Computed values

rSCAN predicts that BGa3P4 in P-4m2 (biaxial ε_∥ = +2.25%, (001) plane) has a volume of 18 Å³ per atom.
PBEsol+SOC predicts that NaCl-type indium monoselenide (biaxial ε_∥ = +2.25%, (001) plane) has a lowest optical phonon at the zone centre (negative if imaginary) of 67.81 cm⁻¹.
PET-OMat-S (machine-learned potential) predicts that ZrHfNiSi3 in Amm2 (remark: without LO-TO splitting) has a top optical phonon of 358 cm⁻¹.
r2SCAN+rVV10 predicts that Al2In2P3Sb in R3m (at the lattice parameters of Ga2Al2P3Sb) has a theoretical smallest direct gap of 1.279 eV.
B1WC gives Br4CsHfI2Rb in Cm a theoretical band gap of 3.7 eV.
DFT-HSE06 gives Cd2MgO3 in P3m1 a theoretical band gap of 1.4 eV.
DFT-PBEsol predicts that β-molybdenum diboride in R-3m (under 10 GPa pressure) has a volume of 9 Å³ per atom. In the lab, MoB2 (P6/mmm) at ambient pressure shows a volume of 8.14 Å³/atom (diffraction).
DFT-PBEsol gives alpha-yttrium trialuminide a resistivity at 300 K of 18 μΩ cm.
DFT-PBEsol gives GaN3Sc2 in P-3m1 (+1% equibiaxial strain in (0001), other strain components zero) a theoretical smallest direct gap of 1.979 eV.
DFT-HSE06 gives PdPtSb2 in P-3m1 a density of states within about 0.2 eV of the Fermi level of 0.404 states/eV per atom.
DFT-HSE06 gives CsKTe in P4_2/mmc a theoretical band gap of 2.4 eV.
DFT-PBEsol predicts that Mg2S3SeZn2 in P3m1 (uniaxially strained by +1% along [11-20]) has a static permittivity of 8.
r2SCAN+rVV10 predicts that WNi2 in Immm (-2% biaxial strain in the (001) plane) has a volume of 12 Å³ per atom.
DFT-r2SCAN gives Hf2N4Ti3 in P-3m1 a density of states within about 0.2 eV of the Fermi level of 0.420 states/eV per atom.
TPSS predicts that Zn2SnO4 in Cmmm has a volume of 12 Å³ per atom.
DFT-r2SCAN predicts that AgNi3Pd in C2/c has a volume of 13 Å³ per atom.